1. Ti3FeN (Cmcm), (110) surface, 8.6 Å film: DFT (LDA) work function 3.04 eV
2. Pd$_3$Te$_4$ (10-11) (R-3m, No. 166), film thickness 10.5 Å: DFT (LDA) (remark: doubtful: it includes the strain energy of another functional's geometry) surface formation energy 0.94 J/m²
3. LaPt$_3$Sb (I4mm, No. 107): DFT-PBEsol formation energy per atom -0.78 eV per atom
4. HfTaSe$_2$Te$_2$ (P2/m, No. 10), two-dimensional crystal, number of layers: 2: rVV10 cleavage energy 0.47 J/m²
5. Mg14AlSn (P312), neutral Mg vacancy (next to 1 Al, 10 Mg and 1 Sn), 48-atom cell: DFT-PBEsol DOS near E$_F$ (about ±0.4 eV) 0.451 states/eV per atom
6. Sr$_2$ZnO$_2$I$_2$ (I4/mmm, No. 139), two-dimensional crystal, number of layers: 2: r2SCAN+D3(BJ) harmonic average of the effective mass of holes over crystal directions 0.493 m_e
7. khatyrkite (Al$_2$Cu), $\mathrm{Sb_{Al}}$ defect, dopant: Sb, 3.12%: r2SCAN+SOC DOS near E$_F$ (about ±0.4 eV) 0.291 states/eV per atom
8. LaTlI, Sr substituting for La in a sheet, 1 in 8: PBEsol+D3 (remark: doubtful: a reported test of magnetic order or of stability may not show what is said of it) energy of substitution -0.20 eV
9. MgLa$_2$Zn$_3$In$_4$ (C222, No. 21), $\mathrm{Ge_{In}}$ defect (site 2 of 3), 1 out of 12: DFT-PBEsol DOS near E$_F$ (about ±0.4 eV) 0.348 states/eV per atom
10. tetragonal YMn2Al2C (P4/mmm), point defect V(Mn)[0], 24 atoms/cell: hybrid DFT (HSE06) DOS near E$_F$ (about ±0.4 eV) 0.322 states/eV per atom, spin polarization near the Fermi level -2.64 %, total spin moment per cell 18.08 Bohr magnetons, highest spin magnetic moment among all atomic sites 3.189 Bohr magnetons
11. Lu$_4$Hf$_3$O$_{12}$ (P-1, No. 2): DFT-PBEsol formation energy per atom -3.61 eV per atom
12. In$_2$Al$_2$PAs$_3$ (11-20) (P3m1, No. 156), film thickness 6.2 Å: DFT-PBEsol CBM depth below vacuum 4.42 eV
13. Nb$_2$FePtSn$_2$ (I-42d, No. 122): DFT (r2SCAN) (remark: doubtful) conduction-band effective mass 0.29 m_e
14. lanthanum orthoantimonate (001) (C2/c, No. 15), film thickness 10.2 Å: hybrid DFT (HSE06) computed E$_g$^dir 3.786 eV
15. Hf$_4$MoPd$_3$ (P4/mmm, No. 123), neutral $\mathrm{Hf_{Mo}}$ defect, supercell of 32 atoms: DFT (r2SCAN) avg. 1NN radial relaxation around the defect (+ outward, − inward) 0.089 Å, greatest distance moved by any host atom 0.198 Å
16. Ba$_2$GaSnAs (100) (P2$_1$/m, No. 11), film thickness 7.5 Å: hybrid DFT (HSE06) computed E$_g$^dir 0.650 eV
17. TiNbMoCo (100) (Imm2, No. 44), film thickness 11.1 Å: DFT-PBEsol work function 4.11 eV
18. cadmium diiodide (P-3m1, No. 164), $\mathrm{In_{Cd}}$ defect (site 3 of 3), 1 out of 12: r2SCAN+D3(BJ) total spin moment per cell 1 Bohr magnetons, highest spin magnetic moment among all atomic sites 0.321 Bohr magnetons
19. FeNb2O6 (C2/m), (001) surface, 6.0 Å film: DFT (r2SCAN) highest spin magnetic moment among all atomic sites 3.436 Bohr magnetons
20. MgZnO2 (C222), In substituting for Zn (site 2 of 2), 1 in 12: DFT (r2SCAN) energy of substitution 1.34 eV
21. NbPt$_{12}$Al$_3$ (P4/mmm, No. 123), neutral $\mathrm{V_{Pt}}$ defect (site 1 of 5), 32-atom host supercell, chemical potentials taken from the elemental phases: hybrid DFT (HSE06) (remark: doubtful: it includes the strain energy of another functional's geometry) formation enthalpy 2.15 eV
22. Pt$_5$Se$_6$Te$_4$ (P-1, No. 2), neutral $\mathrm{V_{Pt}}$ defect (next to 6 Te), supercell of 30 atoms: hybrid DFT (HSE06) DOS near E$_F$ (about ±0.4 eV) 0.260 states/eV per atom
23. ferric orthophosphate (C222$_1$, No. 20): DFT (LDA) (remark: not the ground state) highest spin magnetic moment among all atomic sites 4.074 Bohr magnetons [experiment: FePO4 (Pnma): ordered moment 4.15 μB (for Fe, at 2 K, by neutron diffraction, on a powder)]
24. MgLaPdAg (R3m), (11-20) surface, 4.6 Å film: DFT-PBEsol DOS near E$_F$ (about ±0.2 eV) 0.471 states/eV per atom
25. VAgGa (P4/nmm, No. 129), $\mathrm{Mo_{V}}$ defect, 1 out of 8: vdW-DF-cx DOS near E$_F$ (about ±0.4 eV) 0.491 states/eV per atom
26. NbCuAl (100) (I4mm, No. 107), film thickness 5.7 Å: HISS work function 3.77 eV
27. Hf$_2$Au$_2$In (P4$_2$/mnm, No. 136), $\mathrm{Tl_{In}}$ defect, 1 out of 8: DFT (r2SCAN) energy of substitution 0.77 eV
28. Ta5WRu4 (P4/mmm): PET-OMAD-S (machine-learned potential) lowest zone-center optical phonon frequency (negative if imaginary) 49.97 cm⁻¹
29. TiCoSi (C2/m): hybrid DFT (HSE06) DOS near E$_F$ (about ±0.4 eV) 0.408 states/eV per atom
30. Nb$_2$V$_2$C$_3$ (R3m, No. 160), $\mathrm{W_{Nb}}$ defect (6-fold site), 1 out of 8: SevenNet-l3i5 (machine-learned potential) energy of substitution 1.61 eV
31. CsCl-type caesium hydride (110) (Pm-3m, No. 221), film thickness 15.8 Å: DFT (r2SCAN) (remark: doubtful: the cell, or its vacuum, may be too small for this result) CBM depth below vacuum 0.39 eV
32. Rb2PdO2 (Immm), (010) surface, 9.2 Å film: DFT (LDA) valence band maximum below the vacuum level 3.09 eV